- trigonal ordered Ge0.25Si0.75O2 [P3, trigonal]: SevenNet-0 (machine-learned potential) volume per atom 17 A^3/atom
- V4AlTe8 [F-43m]: SevenNet-l3i5 (machine-learned potential) Hill shear modulus 19.22 GPa, E_VRH 50.11 GPa, elastic stiffness constant C11 61.19 GPa, elastic stiffness constant C12 33.32 GPa, elastic stiffness constant C44 23.83 GPa
- hexagonal InCu8Gd3 [P6_3/mmc, hexagonal]: PBE+U lattice parameter along the a axis 5.284 Å, c-axis length 17.45 Å
- TiSe2 [P63/mmc], at 2 GPa: optB88-vdW (remark: doubtful) electronic DOS in a window of about ±0.2 eV centered on the Fermi energy 0.281 states/eV per atom
- hexagonal MgSiN2 [P-6m2, hexagonal]: revTPSS electronic DOS in a window of about ±0.2 eV centered on the Fermi energy 0.577 states/eV per atom, average band velocity magnitude at EF 2.121 10⁵ m/s
- trigonal ReNb3S4Se4 [P3m1, trigonal], at 4 GPa: PBE+D3(BJ) electronic DOS in a window of about ±0.4 eV centered on the Fermi energy 0.679 states/eV per atom, spin polarisation of the electronic states near the Fermi level 3.42 %, largest single-site spin moment (m_max) 0.287 μB
- orthorhombic AlInPAs [Pmm2, orthorhombic], -4.5% biaxial strain in the (001) plane: PBEsol volume per atom 23 A^3/atom
- tetragonal Sn4NbSc [I422, tetragonal]: optB88-vdW calculated bandgap energy 0.0 eV
- cubic SnZrSrBaO6 [F-43m, cubic], +0.8% biaxial strain in the (001) plane: MACE-MPA-0 (machine-learned potential) strain energy 1.753 meV per atom, mean in-plane stress σ∥ (positive = tensile) 2.356 GPa
- cubic CrN: LDA (remark: not the ground state) electronic DOS in a window of about ±0.2 eV centered on the Fermi energy 0.871 states/eV per atom, average band velocity magnitude at EF 3.370 10⁵ m/s, largest single-site spin moment (m_max) 1.243 μB [measured: ordered moment 2.4 μB (for Cr, in the orthorhombic phase below the Néel point, by neutron diffraction)]
- trigonal Zn3SSe2 [P3m1, trigonal], -0.5% uniaxial strain along [1-100]: PBEsol static dielectric constant ε0 10
- cubic perovskite TiPbO3: PBE calculated lowest direct bandgap 1.646 eV
- hexagonal InPtBa [P-6m2, hexagonal]: PET-MAD-S 1.6 (machine-learned potential) volume per atom 30 A^3/atom
- orthorhombic Al8LaBa [Cmmm, orthorhombic]: PBE (remark: doubtful) electronic DOS in a window of about ±0.2 eV centered on the Fermi energy 0.384 states/eV per atom
- tetragonal ordered Ta0.5Nb0.5Ir [P4/mmm, tetragonal]: MACE-MPA-0 (machine-learned potential) heat of formation -0.6 eV/atom
- monoclinic Al2GaInSe6 [Cm, monoclinic]: r2SCAN (remark: doubtful) hole effective mass mh* harmonically averaged over directions 0.735 m_0
- tetragonal CuAgIn2Cl8 [P-4, tetragonal], on the lattice of Sc2AgCuCl8: PBE calculated lowest direct bandgap 1.220 eV
- monoclinic H4CaMgO4 [C2/m, monoclinic]: r²SCAN+D3(BJ) (remark: without LO-TO splitting) ω_max(Γ) 3827 cm⁻¹
- LiRhIn2 [Fm-3m]: PBEsol elastic stiffness constant C44 72.54 GPa, Hill-averaged Poisson ratio 0.322, aggregate compressional wave velocity VP 4.361 km/s, polycrystalline shear wave velocity 2.233 km/s, ΘD (elastic) 292.0 K
- monoclinic PtZrS2Se2 [Pm, monoclinic], on the lattice of TiPtS2Se2: HSEsol calculated lowest direct bandgap 1.091 eV
- trigonal Sn3Si3C4Ge2 [P3m1, trigonal], at 10 GPa: PBE relative change in volume ΔV/V0 -8.649 %
- Ga3InN4 [P3m1]: PET-MAD-S 1.6 (machine-learned potential) heat of formation -0.5 eV/atom
- orthorhombic In2SrS4 [Cccm, orthorhombic], +4.5% shear strain between [010] and [100]: HSE06@PBE calculated bandgap energy 3.0 eV
- CdHgZn3S5 [R3m], -1.6% biaxial strain in the (0001) plane: PBEsol volume per atom 21 A^3/atom